DFT results

monoclinic AsNbS4 (space group Cm), at the lattice parameters of SbNbS4 / DFT-PBEsol (remark: doubtful: the gap is so narrow that the bands may be crossed or inverted) / calculated smallest direct gap: 0.729 eV
CaZrC4 (space group P-1), P-1 order with 50% unlike pairs / PET-OMat-S (machine-learned potential) / bulk modulus: 102 GPa
rhombohedral WMo (space group R-3m) / PBE+rVV10L / density of states within about 0.4 eV of the Fermi level: 0.563 states/eV per atom
PbCl2, sheet / DFT-HSE06 / calculated band gap: 4.04 eV
monoclinic Ni5Au2 (space group C2/m) / MACE-MPA-0 (machine-learned potential) / bulk modulus: 164 GPa
tetragonal Sr2HfTaO6 (space group P4/mmm) / DFT-PBEsol / energy of formation: -3.19 eV/atom
hexagonal ReWMo2S8 (space group P-6m2) / optB88-vdW / density of states within about 0.4 eV of the Fermi level: 0.251 states/eV per atom
cubic LiI, pressurized to 1 GPa / DFT-PBE (remark: without LO-TO splitting) / top optical phonon: 150 cm-1; vs experiment: LiI (Fm-3m): highest zone-centre phonon 144 cm⁻¹ (film, far-infrared transmission)